TaNb3As2P2 (space group Cm), -2.4% biaxial strain in the (001) plane; MACE-MPA-0 (machine-learned potential); atomic volume 16.0 A^3/atom
HgZnCd₄Se₆ (space group Cm, monoclinic); LDA; atomic volume 26.6 A^3/atom
PdPtAl₂ (space group P4/mmm, tetragonal); MACE-MPA-0 (machine-learned potential); atomic volume 14.5 A^3/atom
NiZnP (space group P4/nmm, tetragonal); PET-OMat-S (machine-learned potential); atomic volume 13.4 A^3/atom
MoHf₂N (space group Immm, orthorhombic); N12; atomic volume 15.6 A^3/atom
α-RbN₃; PBEsol; atomic volume 18.3 A^3/atom
Al₂Ti (space group P6₃/mmc, hexagonal); revTPSS; atomic volume 15.7 A^3/atom; vs experiment: Al2Ti (Cmmm): volume = 16.09 Å³/atom (diffraction)
Bi₂AgAu₃ (space group I4/mmm, tetragonal); r²SCAN+SOC; atomic volume 24.0 A^3/atom
SnPbSi2O8 (space group P2/m); r²SCAN; atomic volume 10.3 A^3/atom
Al₂In₃PSb₄ (space group R3m, rhombohedral), under biaxial strain of +1% in the (0001) plane; GAM; atomic volume 33.3 A^3/atom
AlGa₃Sb₄ (space group Amm2, orthorhombic), +1.2% [001] uniaxial strain; HSEsol; atomic volume 28.4 A^3/atom
Cd₃HgS₂Se₂ (space group R3m, rhombohedral); WC; atomic volume 21.0 A^3/atom
AgLaCa₂F₈ (space group I4/mmm, tetragonal); r²SCAN+D4; atomic volume 14.5 A^3/atom
Ca₂SrP₂ (space group P-3m1, trigonal); MS2; atomic volume 28.6 A^3/atom
Ti2TaGe6 (space group C222); AM05; atomic volume 15.6 A^3/atom
Al₂CuNi (space group Fm-3m, cubic); rSCAN; atomic volume 12.2 A^3/atom
Pt₂YLa (space group Amm2, orthorhombic), under biaxial strain of +1.6% in the (001) plane; optB88-vdW; atomic volume 24.5 A^3/atom
TlLiRb₂I₄ (space group P2/m, monoclinic); r²SCAN+rVV10+SOC; atomic volume 41.5 A^3/atom
Cu₂HgCd₂S₅ (space group R3m, rhombohedral); r²SCAN+D3(BJ)+SOC; atomic volume 21.4 A^3/atom
SnGe3S2Se2 (space group R3m), at 1.5 GPa; SG4; atomic volume 20.6 A^3/atom
MnTlSn (space group I4mm); LDA; atomic volume 21.1 A^3/atom
AlZn₂Sc₃Mg₃ (space group P-62m, hexagonal); PBEsol; atomic volume 19.6 A^3/atom
AlGaN₂ (space group R3m, rhombohedral); SCAN+rVV10; atomic volume 10.8 A^3/atom
AlCu₂Ti (space group Fm-3m, cubic); PBEsol; atomic volume 13.2 A^3/atom; vs experiment: volume = 13.66 Å³/atom (diffraction)